When CuFeS2 (I-42d) is measured, the smallest direct gap is 0.76 eV (film, spectroscopic ellipsometry). HSE06 predicts that CuFeS2 (I-42d) has a computed lowest direct bandgap of 1.71 eV.
r2SCANh predicts that BaAl4S7 (Cmm2) has a computed lowest direct bandgap of 3.63 eV and a density of 2.90 g/cm^3.
HSE06 predicts that Li2MgSiSe4 (I-4) has a computed lowest direct bandgap of 3.90 eV and a density of 3.32 g/cm^3.
HSE06 gives ε-FeO(OH) a computed lowest direct bandgap of 3.22 eV.
Measurements on BaHfN2 (P4/nmm) find a smallest direct gap of 2.18 eV (298 K, diffuse reflectance). r2SCAN gives BaHfN2 (P4/nmm) a computed lowest direct bandgap of 1.69 eV.
HSE06 predicts that CaLu2O4 (Cmcm) has a computed lowest direct bandgap of 4.97 eV.
r2SCAN+U gives BeMnCl4 (Pc) a computed lowest direct bandgap of 5.04 eV.
HSE06 gives Cs2NiSe6 (C2/m) a computed lowest direct bandgap of 1.40 eV.
HSE06 gives jadeite-type NaAlGe2O6 a computed lowest direct bandgap of 5.61 eV.
HSE06 predicts that NaBH4 (R3m) has a computed lowest direct bandgap of 7.89 eV.
r2SCAN gives Cs2AgSbBr6 double perovskite (Fm-3m) a computed lowest direct bandgap of 2.22 eV.
Experimentally, NaVO3 (C2/c) has a band gap of 3.1 eV (powder, 295 K, diffuse reflectance). HSE06 predicts that alpha-NaVO3 (C2/c) has a computed lowest direct bandgap of 4.90 eV.
HSE06 gives Hf2Ta2O9 (P-1) a computed lowest direct bandgap of 4.85 eV and a density of 10.81 g/cm^3.
HSE06 gives BPH2F6 (P1) a computed lowest direct bandgap of 9.41 eV.
r2SCANh predicts that LiCaP (P63/mmc) has a computed lowest direct bandgap of 2.48 eV and a density of 2.24 g/cm^3.
HSE06 gives CsLa2GaO5 (I4/mcm) a computed lowest direct bandgap of 4.69 eV, a density of 6.53 g/cm^3 and a formation energy with respect to competing phases of 124 meV/atom.
HSEsol predicts that Tl4CdF6 (C2/m) has a computed lowest direct bandgap of 3.50 eV, a density of 7.58 g/cm^3 and a formation energy with respect to competing phases of 56 meV/atom.
In the lab, LuVO4 (I41/amd) shows a band gap of 3.8 eV (single crystal). r2SCAN+U predicts that scheelite-type LuVO4 (I41/a) has a computed lowest direct bandgap of 2.99 eV.
HSE06 gives NaBeAs (P63/mmc) a computed lowest direct bandgap of 2.16 eV.
HSE06 predicts that Ca2InTaO6 (P21/c) has a computed lowest direct bandgap of 5.85 eV.
HSE06 predicts that TlCu(CN)2 (P21/c) has a computed lowest direct bandgap of 3.33 eV and a density of 4.00 g/cm^3.
HSE06 predicts that ordered Ba0.5Ca0.5CO3 (R3m) has a computed lowest direct bandgap of 5.98 eV.
r2SCAN predicts that Cu5ScS4 (P-42m) has a computed lowest direct bandgap of 1.04 eV.
Experiment gives Bi2Se3 (tetradymite type, R-3m) a band gap of 0.28 eV. r2SCAN gives Bi2Se3 (R-3c) a computed lowest direct bandgap of 1.16 eV.